DFT results

crystal; space group; case; method; atomic volume [Å³/atom]; experiment
RuIr3; Cmmm, orthorhombic; -; LDA; 14; -
Cs3AuCl2; I4/mmm, tetragonal; -; PBEsol; 42; -
In3BN2P2; P-4m2, tetragonal; -; HSE06; 17; -
CaCoRuGe2; I-4m2, tetragonal; -; optB86b-vdW; 17; -
alpha-magnesium sulfate; -; -; PBEsol; 11; volume = 11.03 Å³/atom (300 K, diffraction)
InGaN2; R-3m, rhombohedral; (10-10) plane strained biaxially by +0.8%; PET-OMAD-S (machine-learned potential); 11; -
CaAgZn2; R3m, rhombohedral; -; PBEsol; 21; -
Sc2Se3 (scandium(III) selenide); Pnma, orthorhombic; (001) plane strained biaxially by +1.5%; r2SCAN; 22; -
AgBC4P3N; R3m, rhombohedral; -; r2SCAN; 25; -
MgZn5Te6; P3m1, trigonal; -; MACE-MPA-0+D3(BJ) (machine-learned potential); 29; -
SnSiGe2; P3m1, trigonal; at 6 GPa; PBEsol; 23; -
BaCuIn3; I-4m2, tetragonal; -; r2SCAN; 27; -
Cd2HgSSe2; P1, triclinic; -; PBEsol; 27; -
InGa4AsP4; R3m, rhombohedral; -; PET-OMat-S (machine-learned potential); 23; -
InGaAlSb3; Imm2, orthorhombic; -; r2SCAN; 31; -
Ge2CSi5; I-4, tetragonal; -; LDA; 17; -